Simulation summary

formula; symmetry; system; method; remark; result; measured
IrLiSiZr; F-43m, no. 216; -; DFT (r2SCAN); -; "mean lattice thermal conductivity at 300 K 8.771 W/(m K); mean lattice thermal conductivity at 300 K with a single isotope of each element 8.959 W/(m K)"; -
boron nitride; P-6m2, no. 187; -; r2SCAN+rVV10; doubtful; "mean lattice thermal conductivity at 300 K 237.3 W/(m K); lattice thermal conductivity across the c axis at 300 K 353.1 W/(m K); lattice thermal conductivity along the c axis at 300 K 5.543 W/(m K); mean lattice thermal conductivity at 300 K with a single isotope of each element 297.8 W/(m K)"; "BN (F-43m): thermal conductivity = 760 W/(m K) (300 K); BN (P63/mmc): thermal conductivity = 390 W/(m K) (polycrystal, in the basal plane, 295 K, steady state); BN (hexagonal (α-BN), P63/mmc): thermal conductivity = 2.9 W/(m K) (along c)"
CdHg3S8Zn4; P3m1, no. 156; -; DFT (r2SCAN); doubtful; "mean lattice thermal conductivity at 300 K 1.102 W/(m K); lattice thermal conductivity across the c axis at 300 K 1.400 W/(m K); lattice thermal conductivity along the c axis at 300 K 0.508 W/(m K); mean lattice thermal conductivity at 300 K with a single isotope of each element 1.120 W/(m K)"; -
zinc-blende BeSe; F-43m; -; rev-vdW-DF2; -; "mean lattice thermal conductivity at 300 K 103.3 W/(m K); mean lattice thermal conductivity at 300 K with a single isotope of each element 245.7 W/(m K)"; -
β-cristobalite SiO2; I-42d; -; DFT (PBEsol); doubtful: two programs disagree under PBEsol; "mean lattice thermal conductivity at 300 K 8.541 W/(m K); lattice thermal conductivity across the c axis at 300 K 8.674 W/(m K); lattice thermal conductivity along the c axis at 300 K 8.276 W/(m K); mean lattice thermal conductivity at 300 K with a single isotope of each element 8.554 W/(m K)"; "SiO2 (P3121): thermal conductivity = 10.4 W/(m K) (single crystal, along c, 300 K, TPRC recommended value from compiled measurements); SiO2 (amorphous, fused silica): thermal conductivity = 1.4 W/(m K) (bulk); SiO2 (hexagonal): thermal conductivity = 6.8 W/(m K) (in the basal plane, 298 K)"
B2AsSb; R3m; +3% uniaxial strain along [1-100]; PET-MAD-S 1.6 (machine-learned potential); -; "mean lattice thermal conductivity at 300 K 231.0 W/(m K); lattice thermal conductivity across the c axis at 300 K 269.5 W/(m K); lattice thermal conductivity along the c axis at 300 K 154.1 W/(m K); mean lattice thermal conductivity at 300 K with a single isotope of each element 283.8 W/(m K)"; -
chalcostibite copper antimony disulphide; -; uniaxially strained by -1.5% along [100]; PET-MAD-S 1.6 (machine-learned potential); -; "mean lattice thermal conductivity at 300 K 2.574 W/(m K); mean lattice thermal conductivity at 300 K with a single isotope of each element 2.581 W/(m K)"; unstrained CuSbS2 (Pnma): thermal conductivity = 1.5 W/(m K) (300 K)
2H-tungsten(IV) sulfide; -; 6 GPa; PET-OMat-S+D3(BJ) (machine-learned potential); -; "mean lattice thermal conductivity at 300 K 134.4 W/(m K); lattice thermal conductivity across the c axis at 300 K 195.5 W/(m K); lattice thermal conductivity along the c axis at 300 K 12.37 W/(m K); mean lattice thermal conductivity at 300 K with a single isotope of each element 192.3 W/(m K)"; WS2 (P63/mmc) at ambient pressure: thermal conductivity = 53 W/(m K) (bilayer), thermal conductivity = 124 W/(m K) (in the basal plane, 295 K), thermal conductivity = 1.7 W/(m K) (along c, 295 K)
CaI2; R-3m; -; r2SCAN+D3(BJ); doubtful: two programs disagree under rev-vdW-DF2; "mean lattice thermal conductivity at 300 K 2.336 W/(m K); lattice thermal conductivity across the c axis at 300 K 3.163 W/(m K); lattice thermal conductivity along the c axis at 300 K 0.683 W/(m K); mean lattice thermal conductivity at 300 K with a single isotope of each element 2.344 W/(m K)"; -
magnesium monoxide; -; -; DFT (PBEsol); -; "mean lattice thermal conductivity at 300 K 54.50 W/(m K); mean lattice thermal conductivity at 300 K with a single isotope of each element 62.19 W/(m K)"; thermal conductivity = 36 W/(m K) (approximate value)
HfO2; Pnma; -; PET-OMat-S+D3(BJ) (machine-learned potential); -; "mean lattice thermal conductivity at 300 K 13.02 W/(m K); mean lattice thermal conductivity at 300 K with a single isotope of each element 13.07 W/(m K)"; HfO2 (phase not stated): thermal conductivity = 1.7 W/(m K)
elemental silicon; Ia-3, no. 206; uniaxially strained by -1.2% along [111]; PET-MAD-S 1.6 (machine-learned potential); "metallic, and in good metals electrons carry most of the heat; the lattice part leaves out scattering by electrons, so may be too high"; "mean lattice thermal conductivity at 300 K 34.45 W/(m K); lattice thermal conductivity across the c axis at 300 K 34.69 W/(m K); lattice thermal conductivity along the c axis at 300 K 33.99 W/(m K); mean lattice thermal conductivity at 300 K with a single isotope of each element 35.59 W/(m K)"; unstrained Si (Ia-3): thermal conductivity = 20 W/(m K) (polycrystal, 300 K, measured total)